Simulation summary

formula; space group; case; theory; remark; highest optical phonon frequency at Γ [cm-1]; experiment
3C-SiC; F-43m; +2% biaxial strain in the (111) plane; GGA-PBEsol; without LO-TO splitting; 775; unstrained SiC (3C (zinc blende), F-43m): highest zone-centre phonon = 797.5 cm⁻¹ (292 K, FTIR reflectance)
N2 Nb1 Zr1; P4/mmm, #123; on the lattice of HfZrN2; GGA-PBEsol; without LO-TO splitting; 490; -
vacancy-ordered double perovskite Cs₂SnCl₆; Fm3̄m, #225; -; PET-OMAD-S+D3(BJ) (machine-learned potential); without LO-TO splitting; 300; highest zone-centre phonon = 308 cm⁻¹ (vacancy-ordered double perovskite, powder, Raman spectroscopy)
SiO2; P6222; -; GGA-PBEsol; without LO-TO splitting; 1179; SiO2 (P42/mnm): highest zone-centre phonon = 966.2 cm⁻¹ (Raman)
L12 TaIr₃; Pm3̄m, #221; +2.25% biaxial strain in the (001) plane, other dimensions held; GGA-PBEsol; without LO-TO splitting; 160; -
Ge1 Pd6 Si1 Sn1; P6̄, #174; -; MACE-MPA-0 (machine-learned potential); without LO-TO splitting; 291; -
La2 Pd1 Zn1; P4/mmm, #123; -; PET-OMat-S (machine-learned potential); without LO-TO splitting; 112; -
Al1 Co8 Ta3; P3m1, #156; -; MACE-MPA-0 (machine-learned potential); without LO-TO splitting; 328; -
O8 Si2 Ta1 Y1; I4̄m2, #119; -; SevenNet-0 (machine-learned potential); without LO-TO splitting; 1017; -
sphalerite (ZnS); -; -; GGA-PBEsol; without LO-TO splitting; 281; highest zone-centre phonon = 277 cm⁻¹ (Raman scattering at room temperature)
As3 Ga3 In1 Sb1; Pmm2, #25; -; PET-OMat-S (machine-learned potential); without LO-TO splitting; 244; -
RuAl2; I4/mmm; -; GGA-PBE; without LO-TO splitting; 445; -
Al2 Ir1 Pt1; P4/mmm, #123; +3% biaxial strain in the (001) plane; SevenNet-0 (machine-learned potential); without LO-TO splitting; 383; -
ordered In₀.₅Ga₀.₅S; P3m1, #156; -; PET-OMAD-S+D3(BJ) (machine-learned potential); without LO-TO splitting; 338; -
Ga1 N3 Sc2; Immm, #71; -; LDA; without LO-TO splitting; 611; -
Mg4ZnSe5; C2/m; -; GGA-PBE; without LO-TO splitting; 262; -
Al1 Ga1 N1 P1; P3m1, #156; -3% uniaxial strain along [11-20]; GGA-PBE; without LO-TO splitting; 649; -
Au2 Pb1; Fd3̄m, #227; -1% biaxial strain in the (001) plane; PET-OMat-S (machine-learned potential); without LO-TO splitting; 169; -
Al1 Ga4 In1 P6; R3, #146; +2% biaxial strain in the (0001) plane, other dimensions held; r2SCAN+D3(BJ); without LO-TO splitting; 422; -
Al1 Ga2 O6 Sc1; Cm, #8; -; GGA-PBE; without LO-TO splitting; 737; -
N8 Si5 Zr1; Pm, #6; -; GFN1-xTB (tight binding); without LO-TO splitting; 948; -
Ti2WGe6; C222; -; MACE-MPA-0 (machine-learned potential); without LO-TO splitting; 289; -
Hf3 Si8 Ta1; C222, #21; -; PET-OMat-S (machine-learned potential); without LO-TO splitting; 374; -
fluorite-type PtGa₂; Fm3̄m, #225; -; RPBE; without LO-TO splitting; 155; -